r²SCAN predicts that Ag2ZnSiO4 (space group Pc) (-3% (001) biaxial strain) has a V/N of 12.7 Å3/atom. In experiments on unstrained Ag2ZnSiO4 (Pc), the volume is 12.98 Å³/atom (diffraction).

r²SCAN predicts that Co4Ti3Mn (space group Im-3m) has a V/N of 12.8 Å3/atom.

PET-MAD-S 1.6 (machine-learned potential) predicts that TaNbMoP3 (space group R3) has a V/N of 15.3 Å3/atom.

optB88-vdW gives 3R-Lu2CCl2 a V/N of 20.1 Å3/atom.

HSE06+D3 gives HfS3 (space group P2_1/m) (+2% uniaxial deformation along [100]) a V/N of 20.9 Å3/atom.

GGA-PBEsol predicts that CrRh4CuGa2 (space group P4/mmm) (at 7.5 GPa) has a V/N of 12.7 Å3/atom.

r²SCAN gives TiPt2Ga (space group P6_3/mmc) a V/N of 16.0 Å3/atom.

MACE-MPA-0 (machine-learned potential) gives In4GaP3As2 (space group R3m) a V/N of 26.7 Å3/atom.

GGA-PBEsol gives Mg2HfGeSe6 (space group R3) a V/N of 23.1 Å3/atom.

r²SCAN gives Cs3AgF6 (space group P-1) (at 4 gigapascals) (remark: doubtful: the cells may be in different spin or electronic states, so their differences needn't come from the stated change) a V/N of 19.7 Å3/atom.

WC gives Na3TeF (space group Pm-3m) (-1.6% (001) biaxial strain) a V/N of 20.2 Å3/atom.

LDA gives TlAsS2 (space group R3m) a V/N of 21.6 Å3/atom. As measured, TlAsS2 (P21/c) has a volume of 25.65 Å³/atom (diffraction).